DFT results

## orthorhombic Ag₃Sn [Imm2]
WC results
volume: 18.4 Å3/atom
expt.: Ag3Sn (Pmmn): volume 18.49 Å³/atom (diffraction)

## hexagonal NpAlGa [P6/mmm], 1:1 superlattice
MACE-MPA-0 (machine-learned potential) results
volume: 18.9 Å3/atom

## Bi2O3 [P-3m1]
HSE06 results
bulk modulus B: 131 GPa
expt.: Bi2O3 (alpha, monoclinic, P21/c): bulk modulus 85.4 GPa (powder, 300 K, high-pressure synchrotron XRD)

## CaAu2Sn2 [C2/m]
optPBE-vdW results
remark: doubtful: it includes the strain energy of another functional's geometry
formation energy from the elements: -0.46 eV/atom

## tetragonal La₂Rh₂Pd₂BiSbAs₂ [P4mm], 1:1 superlattice
mTASK results
density of states within about 0.4 eV of the Fermi energy: 0.366 states/eV per atom

## silicon phosphide, free-standing 2D crystal, double layer, 180° relative rotation, P facing a hollow of the other layer
rVV10 results
EA: 4.59 eV

## rhombohedral Sc₂Ru₃Co [R3̄m]
r2SCAN results
density of states within about 0.4 eV of the Fermi energy: 0.836 states/eV per atom
electron spin polarization in an energy window around EF: -17.67 %
max. atomic spin moment ms: 1.456 μB

## orthorhombic TiCoRhSi [Cmme], 1:1 superlattice
PBEsol results
net spin moment: 0.02 μB per atom